DFT results

cadmium mercury telluride CdHgTe2 in Pmn2_1; Stillinger-Weber (force field); average volume per atom: 33.8 Å3/atom
Sr2SeS in P4/mmm; PBE; average volume per atom: 29.5 Å3/atom
W-Rh compound WRh3 in P6_3/mmc; PBE; average volume per atom: 14.4 Å3/atom; vs experiment: volume 14.00 Å³/atom (diffraction)
cesium rubidium oxide Cs3Rb5O4 in Cm; LDA; average volume per atom: 28.4 Å3/atom
indium gallium selenide In2GaSe3 in Cm; PET-OMat-S+D3(BJ) (machine-learned potential); average volume per atom: 27.8 Å3/atom
B2 CsCl; SevenNet-0 (machine-learned potential); average volume per atom: 37.3 Å3/atom; vs experiment: volume 34.84 Å³/atom (diffraction)
demicheleite-(Cl) (BiSCl) in Pnma; MACE-MPA-0+D3(BJ) (machine-learned potential) (remark: doubtful: it relaxed to a cell whose proportions differ from the given one's by over 8%); average volume per atom: 26.3 Å3/atom; vs experiment: volume 25.79 Å³/atom (diffraction)
alpha-GeSe; rev-vdW-DF2; average volume per atom: 23.6 Å3/atom; vs experiment: volume 22.57 Å³/atom (diffraction)
cesium platinum selenide CsPt2Se3 in R-3m; PET-MAD-S 1.6 (machine-learned potential); average volume per atom: 28.7 Å3/atom
HfZr4N5 in Immm; PBEsol; average volume per atom: 11.7 Å3/atom
Ga12Te9Se2S in P31m; r2SCAN+D3(BJ); average volume per atom: 28.7 Å3/atom
Ga2TeSe in P-3m1; PET-OMAD-S+D3(BJ) (machine-learned potential); average volume per atom: 25.4 Å3/atom